Computed values

C15 CeMg2 / GGA-PBE / net spin moment 0.35 μB/atom
AlSbO4 (space group I-4), at p = 1.5 GPa / PET-OMat-S (machine-learned potential) / H − H(P3121) 30.52 meV per atom
AgCuH2O2 (space group P-4m2) / MACE-MPA-0 (machine-learned potential) / volume 10.5 Å3/atom
YZnGaO4 (space group R3m) / SevenNet-0 (machine-learned potential) / lowest zone-centre optic mode frequency (negative when imaginary) 94.76 1/cm
Hf2CSi (space group Pmmn) / SCAN / average DOS within approximately ±0.2 eV of the Fermi level 0.244 states/eV per atom
LuAgS2 (space group I41/amd) / r²SCAN / volume 21.1 Å3/atom
Ga5Al3N8 (space group P3m1) / GGA-PBE / calculated lowest direct band-gap energy E_dir 2.308 eV
K3SbTe4 (space group I-43m) / MACE-MPA-0 (machine-learned potential) / isotropic shear modulus μ (Hill approximation) 2.89 GPa / VRH Young's modulus 7.94 GPa / c11 19.00 GPa / c12 5.87 GPa / c44 1.55 GPa
ZrSe2 (space group I41/amd) / GFN1-xTB (tight binding) / transverse elastic wave velocity in the polycrystal 2.209 km s⁻¹ / θD from elastic constants 247.1 K
ScAlN2 (space group C2/m) / GGA-PBE (remark: doubtful: it includes the strain energy of another functional's geometry) / E_f -1.51 eV atom⁻¹
Mn3Fe2SiC (space group Cmcm) / GGA-PBE / net spin moment 0.70 μB/atom
rutile TiO2 (space group P42/mnm), +0.5% (001) biaxial strain / LDA / volume 10.2 Å3/atom [measured: unstrained TiO2 (P42/mnm): volume = 10.41 Å³/atom (diffraction)]
AgCo3 (space group Pmmm), in the FeCo3 lattice / GGA-PBE / average DOS within approximately ±0.2 eV of the Fermi level 0.941 states/eV per atom / mean Fermi speed 3.163 10⁵ m/s / near-EF spin polarization -69.66 % / maximum atom-resolved spin moment 1.596 μ_B
VCoSi (space group F-43m), +1% uniaxial strain along [001] / AM05 / volume 12.9 Å3/atom [measured: unstrained VCoSi (Pnma): volume = 12.23 Å³/atom (293 K, diffraction)]
Co2Ni2CuPd (space group P3m1), ε_[0001] = -2%, uniaxial / MACE-MPA-0 (machine-learned potential) / energy relative to the unstrained structure 4.543 meV per atom / stress along the uniaxial loading direction (positive for tension) -6.082 GPa
monoclinic BaBiO3 (space group C2/m), -1.2% (010) biaxial strain / r²SCAN / volume 16.4 Å3/atom [measured: unstrained BaBiO3 (C2/m): volume = 16.51 Å³/atom (diffraction)]
CuZnO2 (space group R-3m), at 12 GPa / HSE06 / maximum atom-resolved spin moment 0.635 μ_B
In6Se5S, isolated sheet / LDA / calculated energy band gap 1.74 eV
Rh5B4 (space group P63/mmc), at p = 15 GPa / GGA-PBE / calculated energy band gap 0.00 eV
Ga2Al2PN3 (space group Amm2), ordered, space group Amm2 / GGA-PBE / volume 13.4 Å3/atom
ThAu2 (space group P6/mmm) / SevenNet-0 (machine-learned potential) (remark: without LO-TO splitting) / highest optical phonon frequency at Γ 121 1/cm
BaAu2Se4 (space group I41/a) / MACE-MPA-0 (machine-learned potential) (remark: doubtful: it relaxed to a cell whose proportions differ from the given one's by over 8%) / E_f -0.60 eV atom⁻¹
Cd5SeTe4 (space group Imm2) / r²SCAN / electron band mass 0.09 m_0
PbReSe4 (space group P3m1), at p = 0.5 GPa / GGA-PBE / net spin moment 0.14 μB/atom
MgZrTa2O8 (space group Cm) / PET-OMAD-S+D3(BJ) (machine-learned potential) / volume 12.2 Å3/atom
InBN2 (space group Cmm2) / LDA (remark: doubtful: the gap is so narrow that the bands may be crossed or inverted) / calculated energy band gap 0.06 eV
W2MoS6, sheet, +1.2% uniaxial strain along a shortest lattice vector / GFN1-xTB (tight binding) / calculated lowest direct band-gap energy E_dir 1.802 eV
Mn3InN (space group Pm-3m) / AM05 / net spin moment 0.66 μB/atom [measured: saturation moment per atom = 0.618 μB (perovskite, ferromagnetic, per Mn atom)]
Y3GeN3O2 (space group Fmm2), on the lattice of La3GeN3O2 / HSE06@PBE (remark: doubtful: a control may not isolate what it is meant to, or may not be quite as described) / calculated lowest direct band-gap energy E_dir 3.830 eV
MnTiO2Br2 (space group Pmm2) / PBE+D2 / net spin moment 0.83 μB/atom
ReSTe (space group P-6m2), at 6 GPa / PBE+D3(BJ) / volume 18.4 Å3/atom [measured: ReSTe (F-43m) at ambient pressure: volume = 21.11 Å³/atom (296 K, diffraction)]
MoWO6 (space group Amm2), -0.8% (001) biaxial strain / GGA-PBEsol / volume 13.9 Å3/atom